DFT results

Task: estimate the DFT (PBEsol) result for ordered In0.75Al0.25N in Pm, #6.
Answer: aggregate compressional wave velocity VP 6.110 km/s, polycrystalline transverse sound velocity 3.203 km/s and θD^el 441.7 K

Task: estimate the SevenNet-l3i5+D3(BJ) (machine-learned potential) result for LuAgPF in R3m, #160 (pressure: 2 GPa).
Answer: V/N 15.8 Å³ per atom

Task: estimate the PET-MAD-S 1.6 (machine-learned potential) result for ordered Hf0.25Ti0.75N in R-3m, #166 (+2% [0001] uniaxial strain).
Answer: V/N 10.2 Å³ per atom

Task: estimate the DFT (PBEsol) result for AgBC in P6_3/mmc, #194.
Answer: cell length a 2.771 Å, lattice constant c 9.032 Å, D_calc 7.229 g/cm^3 and mean nearest-neighbour (NN) spacing 1.989 Å

Task: estimate the DFT (LDA) result for Cs2Pb2Cl3Br3 in Cm (-1.6% biaxial strain in the (100) plane).
Answer: V/N 35.9 Å³ per atom

Task: estimate the DFT (PBEsol) result for Nb3Al3C5 (niobium aluminum carbide) in P6_3/mmc, #194.
Answer: V/N 11.1 Å³ per atom

Q: What does rev-vdW-DF2 give for MoReTe4 (molybdenum rhenium telluride) in C2/m, #12 (+1.2% [010] uniaxial strain)?
A: The V/N is 25.4 Å³ per atom.

Q: What does DFT (r2SCAN) give for CsOs2S6 (cesium osmium sulfide) in Fd-3m, #227 (remark: doubtful: it includes the strain energy of another functional's geometry)?
A: The formation energy per atom is -0.17 eV atom⁻¹.

Task: estimate the HSE06@PBE result for HfF2I2 in Cmmm, #65.
Answer: calculated bandgap 2.73 eV

Task: estimate the SevenNet-l3i5 (machine-learned potential) result for the Hf-Mo-Co compound HfMoCo4 in F-43m, #216.
Answer: aggregate compressional wave velocity VP 5.471 km/s, polycrystalline transverse sound velocity 2.591 km/s and θD^el 370.9 K

Q: What does PBE+D3(BJ) give for ordered AsSbSe1.5Te1.5 in Cm, #8?
A: The V/N is 26.7 Å³ per atom.

Q: What does DFT (PBEsol) give for Ga2AlP3 (gallium aluminum phosphide) in I-4m2, #119 (+2% (110) biaxial strain, out-of-plane dimension fixed)?
A: The calculated lowest direct bandgap is 1.619 eV.

Q: What does GW (G0W0@PBE) give for Mo2SSe3 in P-6m2 (-1.5% biaxial strain in the (0001) plane)?
A: The calculated bandgap is 0.82 eV.

Task: estimate the r2SCAN+rVV10 result for MgTi2S2Se2 in C2/m, #12 (remark: doubtful: it includes the strain energy of another functional's geometry).
Answer: formation energy per atom -1.52 eV atom⁻¹

Q: What does PET-MAD-S 1.6 (machine-learned potential) give for ordered AlP0.5As0.5 in R3m, #160 (biaxially strained by +1.2% in the (0001) plane)?
A: The V/N is 22.1 Å³ per atom.

Q: What does PBE+U give for RbKNiF5 (rubidium potassium nickel fluoride) in Cmcm, #63?
A: The formation energy per atom is -2.52 eV atom⁻¹.

Task: estimate the DFT (PBEsol) result for the Pd-Ni compound PdNi3 in Fm-3m, #225.
Answer: density of states within about 0.2 eV of the Fermi energy 1.607 states/eV per atom, average electron speed at the Fermi level 2.378 10⁵ m/s, spin polarization near the Fermi level -59.64 % and maximum local spin moment 0.642 μ_B

Q: What does DFT (PBEsol) give for MoOS in F-43m, #216?
A: The min. optical phonon freq. at Γ (imag. as negative) is 251.8 cm-1.

Q: What does DFT (PBE) give for Mg6S3SeTe2 in P3m1, #156?
A: The CBM effective mass is 0.23 m_e.

Q: What does GFN1-xTB (tight binding) give for NbWS4 (niobium tungsten sulfide) in Cm, #8 (-3% [010] uniaxial strain)?
A: The density of states within about 0.2 eV of the Fermi energy is 0.639 states/eV per atom, the E(ε) − E(0) is 6.819 meV per atom and the σ_uniaxial (tensile > 0) is -4.997 GPa.

Q: What does DFT (PBEsol) give for ordered Cd0.5Hg0.5Se in P3m1, #156?
A: The V/N is 28.6 Å³ per atom.

Q: What does DFT (PBE) give for ordered Sn0.5Ge0.25Si0.25 in R3m, #160 (biaxially strained by +3.6% in the (0001) plane)?
A: The V/N is 30.6 Å³ per atom.

Q: What does DFT (PBE) give for a two-dimensional (2D) nanosheet of MoO3 (molybdenum oxide) (strained +0.5% along both in-plane axes)?
A: The E_vac − E_VBM is 8.52 eV.

When unstrained SiBr4 (P21/c) is measured, the volume is 33.91 Å³/atom (147 K, diffraction).
Task: estimate the r2SCAN+D3(BJ) result for β-SiBr4 (-0.75% [001] uniaxial strain).
Answer: V/N 33.3 Å³ per atom

When GaAs (F-43m) is measured, the band gap is 1.42 eV (300 K, bulk).
Task: estimate the PBE+D3(BJ) result for WZ GaAs.
Answer: calculated lowest direct bandgap 0.392 eV

Q: What does MACE-MPA-0 (machine-learned potential) give for ScYN2 (scandium yttrium nitride) in P4/mmm, #123 (at the lattice parameters of ScInN2)?
A: The modulus of rigidity (Hill average) is 163.8 GPa, the E_VRH is 398.8 GPa, the elastic constant C11 is 460.2 GPa, the elastic constant C12 is 149.8 GPa, the elastic constant C13 is 107.7 GPa and the elastic constant C33 is 467.3 GPa.

Task: estimate the DFT (LDA) result for cuprite-type Ag2O.
Answer: min. optical phonon freq. at Γ (imag. as negative) 40.36 cm-1

Task: estimate the DFT (PBE) result for HfNiAs (hafnium nickel arsenide) in Pnma, #62.
Answer: V/N 15.2 Å³ per atom

In experiments on Pt2Si (I4/mmm), the volume is 15.49 Å³/atom (diffraction).
Q: What does DFT (PBEsol) give for Pt2Si (platinum silicide) in Fm-3m, #225?
A: The V/N is 15.3 Å³ per atom.

Task: estimate the PW91 result for BaNCTeCl in P21/m.
Answer: CBM effective mass 1.42 m_e

Experimentally, Mg0.5Zn0.5O (alloy) has a band gap of 4.5 eV (film, metastable solid solution).
Q: What does PBE0@PBE give for ordered Mg0.5Zn0.5O in R-3m, #166 (biaxially strained by -1.5% in the (0001) plane)?
A: The calculated bandgap is 5.29 eV.

Q: What does DFT (LDA) give for Pb3ZrTi2O9 in P4mm (+0.5% uniaxial strain along [001])?
A: The V/N is 12.8 Å³ per atom.